According to PBEsol, InGaAl3Sb5 [R3m] (-1.5% biaxial strain in the (0001) plane) has an E_strained − E_unstrained of 4.549 meV atom⁻¹ and a mean in-plane normal stress in the tension-positive convention of -1.663 GPa. At the ωB97X level, SrTiF6 [Fm-3m] shows a calculated smallest direct gap of 12.53 eV. According to PBEsol, Ti4CdSiC2 [P-6m2] (remark: without LO-TO splitting) has an ω_max(Γ) of 652 cm⁻¹. At the r²SCAN level, PuAsTe [P4/nmm] shows a calculated bandgap of 0.00 eV. At the PBEsol level, Au2NiSn [P4/mmm] shows an average volume per atom of 17.0 Å3/atom. At the r²SCAN level, 3R-CuAlO2 (+2% uniaxial strain along [0001]) shows a CBM effective mass of 0.68 m0. At the PBEsol level, Hf3Zr3FeSb2 [P-62m] shows a N(E) within ~0.2 eV of E_F of 0.997 states/eV per atom. According to MACE-MPA-0+D3(BJ) (machine-learned potential), Ir4Sb4TeS3 [R3] has a compression modulus of 161 GPa. At the r²SCAN level, Ti2Ru2CoCuAl2 [I-4] shows a calculated density of 7.383 g/cc, a mean nearest-neighbour distance of 2.566 Å, a unit-cell parameter a of 5.992 Å and a unit-cell parameter c of 11.89 Å. According to LDA, TiPtTe4 [P2/m] (at 1.5 GPa) has a N(E) within ~0.2 eV of E_F of 0.645 states/eV per atom. According to r²SCAN, MnPt9Au2 [P4/mmm] (-1.5% biaxial strain in the (100) plane) (remark: doubtful: the run may have ended in a false, metastable or unconverged electronic or spin state) has a net magnetic moment μ of 0.02 Bohr magnetons per atom. At the rev-vdW-DF2 level, GaCl3 [P-1] shows an average volume per atom of 28.5 Å3/atom. In experiments on GaCl3 (C2/m), the volume is 29.31 Å³/atom (diffraction). According to revTPSS, La2CdS4 [Fd-3m] has a calculated smallest direct gap of 1.202 eV. In experiments on La2CdS4 (Th3P4 type, I-43d), the band gap is 2.6 eV. At the SevenNet-l3i5 (machine-learned potential) level, Sr2Ti2Sb2OF2 [I4/mmm] shows an average volume per atom of 20.1 Å3/atom. According to r²SCAN, Ge2HfCl7F [Cm] (remark: doubtful: it includes the strain energy of another functional's geometry) has a ΔE_f of -1.61 eV per atom. According to HSE06+D3, C18H4F4N4S4 [P-1] (at 3 GPa) has a calculated smallest direct gap of 2.142 eV and a m_h* (harmonic average over directions) of 1.374 m0.